First-principles data

When ZrZnGa2 (P4/mmm) is calculated with BEEF-vdW, the N(E) within ~0.2 eV of EF is 0.280 states/eV per atom and the mean magnitude of the group velocity on the Fermi surface is 8.040 10⁵ m/s. We ran LDA on HI2K (C2/c) and found that its formation energy from the elements is -1.0 eV per atom. When Al2BiSbTe4 (P2/m) (at 2 GPa) is calculated with SCAN, the N(E) within ~0.2 eV of EF is 0.449 states/eV per atom. We ran RPA@r2SCAN on AlGaSb2 (R3m) and found that its formation energy from the elements is -0.3 eV per atom. When Ag4As3Ba2Ca2P (Cm) is calculated with GW (G0W0@r2SCAN), the theoretical band gap Eg is 0.4 eV. We ran r2SCAN on IrPrPt (Imma) (-3% uniaxial strain parallel to [100]) and found that its magnetization M is 0.7 μ_B/atom. We ran r2SCAN on C4CdN8Zn3 (R-3m) and found that its average volume per atom is 11 Å³/atom. We ran rVV10 on S8TaV2W (Pmm2) (+2.4% (010) biaxial strain) and found that its magnetization M is 0.2 μ_B/atom. When AuBO2 (Cc) (keeping the AgBO2 lattice) is calculated with HSE06, the theoretical smallest valence-to-conduction band gap at the same k-point is 1.815 eV. When LiCuSc2Se4 (I-42m) (+5.4% shear strain between [100] and [001]) is calculated with r2SCAN+D3(BJ)-ATM, the static k value is 9. We ran MACE-MPA-0 (machine-learned potential) on GeTe4Ti (P21212) and found that its bulk modulus B0 is 39 GPa. When AgSe2Tl (C2/m) is calculated with GAM (remark: doubtful: this method may have relaxed the cell to another structure than the given one), the average volume per atom is 27 Å³/atom. In the lab, AgSe2Tl (P-31m) shows a volume of 28.01 Å³/atom (diffraction). When HfS5SeSn2 (P3m1) is calculated with LDA, the electron band mass is 0.46 mₑ. We ran rev-vdW-DF2 on HgNi (Pm-3m) and found that its N(E) within ~0.2 eV of EF is 0.638 states/eV per atom and its mean magnitude of the group velocity on the Fermi surface is 5.278 10⁵ m/s. We ran evGW0@PBEsol on AsCdGaS (R3m) (+1% (0001) biaxial strain) and found that its theoretical smallest valence-to-conduction band gap at the same k-point is 1.357 eV. We ran PBEsol on HSE06 bands with spin–orbit coupling on InGa2N3 (P3m1) (-1.2% biaxial strain in the (0001) plane) and found that its μn (directional avg., T = 300 K) is 2080 cm²/(V s), its mean electron mobility in the plane of strain at 300 K is 1890 cm²/(V s), its mobility of electrons along the normal to the strained plane at T = 300 K is 2461 cm²/(V s), its μh (300 K, directional average) is 46.90 cm²/(V s), its mean in-plane hole mobility at 300 K (plane of strain) is 64.92 cm²/(V s) and its 300 K hole mobility in the direction normal to the strained plane is 10.84 cm²/(V s). When InGa2N3 (alloy, P63mc) is measured, the electron mobility is 30 cm²/(V s) (film, doped, 300 nm, 1.7e+19 carriers per cm³, in the basal plane, 295 K, Hall mobility, mid-infrared optical Hall effect). When CuNb2Sb3 (P-4m2) (+1.5% [001] uniaxial strain, lateral dimensions fixed) is calculated with PBEsol, the softest optical mode frequency at q = 0 (negative if unstable) is 89.36 1/cm. We ran PBEsol on Cd4S2SeTe (Pm) and found that its electron band mass is 0.08 mₑ. When pyrochlore Sc2Si2O7 (Fd-3m) (-1% biaxial strain in the (111) plane) is calculated with r2SCAN+D3(BJ)-ATM, the average volume per atom is 9 Å³/atom. Measurements on unstrained Sc2Si2O7 (C2/m) find a volume of 11.47 Å³/atom (diffraction). When O7Si2Ti2 (C2/m) is calculated with PBEsol+SOC, the magnetization M is 0.2 μ_B/atom. We ran r2SCAN-L on Ru2Y2Zn (Immm) (+2.4% shear, axes [010] and [100]) and found that its N(E) within ~0.2 eV of EF is 0.856 states/eV per atom. We ran LDA on β1-AlCu3 (Fm-3m) (+2% (111) biaxial strain) and found that its average volume per atom is 12 Å³/atom. When B4N3P (Cm) (-1% (001) biaxial strain) is calculated with vdW-DF2, the energy relative to the unstrained structure is 3.231 meV per atom and the average of the two in-plane principal stresses (tension taken as positive) is -6.634 GPa. When Eu2FeH6 (Fm-3m) (+0.5% (001) biaxial strain) is calculated with r2SCAN, the softest optical mode frequency at q = 0 (negative if unstable) is 103.7 1/cm. We ran LDA on Co7Mn (Fm-3m) (remark: doubtful) and found that its formation energy from the elements is 0.0 eV per atom. When AlGa2Rh3 (P4/mmm) is calculated with HSE06 (remark: without LO-TO splitting), the highest-frequency Γ mode without LO–TO splitting is 358 1/cm. When TiPtAu (P4/nmm) is calculated with r2SCAN, the average volume per atom is 16 Å³/atom. When AsIn5Sb4 (I-4) is calculated with optPBE-vdW, the average volume per atom is 35 Å³/atom. We ran HSE06 on Ge3Pd5Pt (Amm2) and found that its N(E) within ~0.4 eV of EF is 0.177 states/eV per atom and its enthalpy of mixing ΔH_mix from the P-62m end members Pt2Ge and Pd2Ge is -19.21 meV per atom. We ran rMS-RPBEl on InN2Ti4Zn (P-6m2) (-3% [1-100] uniaxial strain, lateral dimensions fixed) and found that its N(E) within ~0.2 eV of EF is 0.445 states/eV per atom. When C4HfSi3 (R3m) is calculated with LDA (remark: doubtful: it includes the strain energy of another functional's geometry), the formation energy from the elements is -0.1 eV per atom. We ran PBEsol on N3YZr2 (P-3m1) and found that its intrinsic resistivity at 300 K is 15 uOhm cm.